[DFT-LDA] GdCd4O(BO3)3 in #8: E_f = -2.26 eV atom⁻¹
[B3LYP] titanite (calcium titanosilicate) in #15: calculated direct band gap = 4.99 eV
[optB86b-vdW] RhGa3 in #136: unit-cell parameter a = 6.513 Å, length of lattice vector c = 6.628 Å; vs measured: a = 6.481, c = 6.527 Å (powder XRD)
[B3LYP] wolframite-type magnesium wolframate: ε_s = 14.1; vs measured: static permittivity = 18 (298 K, eps11 component, 5-500 kHz)
[QSGW] monoclinic Sr2CaWO6, r²SCAN-relaxed geometry: calculated direct band gap = 6.45 eV; vs measured: band gap = 3.51 eV (double perovskite, powder, optical gap quoted from earlier work)
[PBE+D3] monoclinic gallia: electronic contribution to the dielectric constant = 4.17; vs measured: electronic permittivity = 3.57 (β)
[MS2] L12 PdAu3 in #221: average volume per atom = 16.3 A^3/atom
[RPBE] rock salt rubidium chloride in #225: E_f = -1.94 eV atom⁻¹; vs measured: formation enthalpy = -430.5 kJ/mol (298 K, thermochemical table)
[RPBE] trirutile-type magnesium ditantalate: electronic contribution to the dielectric constant = 5.03
[PBE0] plumbous oxide in #129: calculated band-gap energy = 3.22 eV; vs measured: band gap = 1.96 eV (α, direct)
[HSE] KEuGeS4 in P21: calculated band-gap energy = 0.99 eV; vs measured: band gap = 1.71 eV (monoclinic)
[rev-vdW-DF2] NaCl-type silver monofluoride: E_f = -0.97 eV atom⁻¹; vs measured: formation enthalpy = -204.6 kJ/mol (298 K)
[LC-ωPBE] KInSe2 in #15, using the r2SCAN-rVV10 relaxed structure: calculated direct band gap = 7.19 eV; vs measured: KInSe2 (C2/c): band gap = 2.71 eV (film, UV/visible spectroscopy)
[PBE0] scandium orthoaluminate perovskite in #62: average volume per atom = 9.2 A^3/atom; vs measured: volume = 9.30 Å³/atom (293 K, diffraction)
[optB88-vdW] beta-silver monoiodide: average volume per atom = 35.6 A^3/atom; vs measured: volume = 34.03 Å³/atom (diffraction)
[PBE+D3] cubic Laves phase LaAl2 in Fd-3m: E_f = -0.50 eV atom⁻¹; vs measured: formation enthalpy = -36.1 kcal/mol (298 K)
[evGW0] Bi3(TeO6)(BO3) in #173, r²SCAN-relaxed geometry: calculated band-gap energy = 4.65 eV
[PBE+U] thortveitite-type manganous pyrophosphate: E_f = -2.49 eV atom⁻¹
[RPBE] tungsten tetrachloride oxide in #79 (remark: the highest of several in any direction): longitudinal-optical (LO) phonon frequency at the Brillouin zone center = 1009 cm-1
[PBE0] dilithium oxide in #225: calculated direct band gap = 7.92 eV
[rVV10] Ta4AlC3 MAX phase: rigidity modulus μ of the isotropic aggregate = 141 GPa, isotropic Young's modulus = 352 GPa, ν (polycrystalline) = 0.249, elastic modulus C11 = 440 GPa, elastic modulus C12 = 132 GPa, elastic modulus C13 = 138 GPa; vs measured: shear modulus = 132 GPa (β, 413 MAX phase), Young's modulus = 324 GPa, Poisson's ratio = 0.23 (β)
[RPBE] L12 Zr3Al: total magnetic moment per atom = 0.00 μ_B/atom
[B3LYP] Ca5(BO3)3F in #8: calculated band-gap energy = 6.22 eV
[GGA-PBE] manganese germanium phosphide chalcopyrite: calculated band-gap energy = 0.41 eV
[HSE06+D3] Ce3Al in P63/mmc: unit-cell parameter a = 6.931 Å, length of lattice vector c = 5.294 Å; vs measured: a = 7.04 Å (Ni3Sn type, low-temperature form)
[DFT-LDA] calcium magnesium orthosilicate olivine: compression modulus = 118 GPa; vs measured: bulk modulus = 113.4 GPa (monticellite, 298 K)
[revPBE+D3] B2 ZrRu: total magnetic moment per atom = 0.00 μ_B/atom
[MACE-MPA-0 (a learned potential that was trained on PBE), at its own relaxed structure and not DFT's] Heusler Rh2MnGe: average volume per atom = 14.1 A^3/atom
[MS2] MoSi2-type Hf2Cu: E_f = -0.16 eV atom⁻¹
[RPBE] rutile manganous fluoride (remark: in its own antiferromagnetic order): total magnetic moment per atom = 0.00 μ_B/atom
[r²SCAN+rVV10] tetragonal BaC2 in I4/mmm: unit-cell parameter a = 4.349 Å, length of lattice vector c = 7.221 Å; vs measured: a = 4.4, c = 7.06 Å (C11 type)
[HSE06+D3] BaNd2CuO5 in P4/mbm (remark: 4f levels left out): calculated direct band gap = 3.85 eV